Crystal & Symmetry & Case & Theory & Average volume per atom [Å^3/atom] & lab value \\
\hline
Ca$_{2}$Co$_{2}$BSi & Immm & (100) plane strained biaxially by -2% & LDA & 17 & - \\
Li2TlPO4 & I-42m & - & GGA-PBEsol & 12 & - \\
Mg$_{4}$BiSbN$_{6}$ & Cm & - & r2SCAN+D3(BJ) & 14 & - \\
SnSiO4 & I-4 & at 2.5 GPa & HSE06 & 17 & - \\
wurtzite CdO & P63mc & -1% uniaxial strain along [1-100] & vdW-DF & 18 & unstrained CdO (Fm-3m): volume = 12.95 Å³/atom (diffraction) \\
LaAg$_{2}$HgSi & I4mm & - & GGA-PBEsol & 21 & - \\
Cd5ZnO6 & P-4m2 & - & HSE06 & 19 & - \\
ordered Mg$_{0.5}$Hg$_{0.5}$Te & Pmn2$_{1}$ & pressure: 1 GPa & r²SCAN & 34 & - \\
Ca2AuN & #166 & - & WC & 20 & Ca2AuN (Cmcm): volume = 19.89 Å³/atom (diffraction) \\
MgZnTe2 & P-4m2 & -0.75% biaxial strain in the (001) plane & PET-OMAD-S+D3(BJ) (machine-learned potential) & 29 & - \\
AgCd$_{2}$GaTe$_{4}$ & I-42m & (001) plane strained biaxially by -0.5% & HSE06 & 33 & - \\
Ba$_{2}$Mn$_{2}$FeCoP$_{4}$ & C222 & pressure: 9 GPa & PET-OMAD-S (machine-learned potential) & 16 & - \\
Ti$_{2}$PdAl$_{8}$ & P4/mmm & - & GGA-PBEsol & 16 & - \\
Si2C & I-4m2 & - & GGA-PBEsol & 13 & - \\
β-SrCN$_{2}$ & R-3m & - & PET-OMat-S (machine-learned potential) & 18 & volume = 17.12 Å³/atom (293 K, diffraction) \\
ordered NaBa$_{0.5}$Sr$_{0.5}$Sb & P-4m2 & - & PET-OMAD-S (machine-learned potential) & 38 & - \\